Simulation summary

| compound | space group | case | theory | remark | result | measured |
|---|---|---|---|---|---|---|
| Na2ZnSiS2Se2 | Fmm2 | +2.4% biaxial strain parallel to (010), zero out-of-plane strain | HSE06 | - | calculated band gap 2.04 eV | - |
| In2CS | I-42d | - | r²SCAN | - | hole mass (harmonic mean over directions) 0.216 m_e | - |
| BeCdSe2 | I-42d | - | r²SCAN+D4 | - | mean electron effective mass 0.19 electron masses | - |
| RbSnInCl6 | P312 | - | vdW-DF-cx | - | calculated band gap 2.48 eV | - |
| Lu2C | P-3m1 | - | PBEsol | - | density of states within about 0.2 eV of the Fermi level 0.769 states/eV per atom; mean Fermi velocity 2.329 10⁵ m/s; Drude plasma energy (mean over directions) 2.680 eV; Drude plasma energy (in the basal plane) 2.942 eV; Drude plasma energy (along c) 2.057 eV; resistivity times mean free path, ρλ (mean over directions) 18.89 10⁻¹⁶ Ω m² | - |
| TiAl3-type TaPd3 | - | - | r²SCAN | - | density 13.68 g/cm³; mean distance to the nearest neighbour 2.754 Å; lattice constant a 3.895 Å; lattice constant c 8.006 Å; mean distance from the Pd site to its 12 nearest neighbours 2.780 Å | a = 3.88, c = 7.978 Å (D022) |
| ZrTiGeSi3 | C2 | - | r²SCAN+D3(BJ) | - | density of states within about 0.2 eV of the Fermi level 0.323 states/eV per atom | - |
| SnAs3 | Pmm2 | - | WC | doubtful | mean Fermi velocity 5.842 10⁵ m/s | - |
| Co2PdPt5 | I4/mmm | uniaxially strained by +2.4% along [001], zero transverse strain | AM05 | - | density of states within about 0.2 eV of the Fermi level 1.529 states/eV per atom; spin polarisation near the Fermi level -50.89 %; largest spin moment on one atom 2.002 μB | - |
| Bi4Se3O4 | Amm2 | -3.6% biaxial strain in the (010) plane | r²SCAN | - | volume 19.0 Å³ per atom | - |
| Zr8LiPdAg2 | I4/mmm | - | HSE06 | - | volume 20.9 Å³ per atom | - |
| Th3S3H3IBr2 | Cm | - | SevenNet-0+D3(BJ) (machine-learned potential) | doubtful: it relaxed to a cell whose proportions differ from the given one's by over 8% | bulk modulus 47 GPa | - |
| RhCu3 | Cmmm | - | PBEsol | - | calculated band gap 0.00 eV | - |
| rock-salt LaS | Fm-3m | - | SevenNet-0 (machine-learned potential) | - | volume 25.4 Å³ per atom | volume = 25.08 Å³/atom (diffraction) |
| LaHfNbO6 | P-31c | biaxial ε∥ = +0.5%, (0001) plane | r²SCAN-L | - | volume 14.3 Å³ per atom | - |
| Pb2HgSe2Te | P-3m1 | - | PET-MAD-S 1.6 (machine-learned potential) | - | volume 29.2 Å³ per atom | - |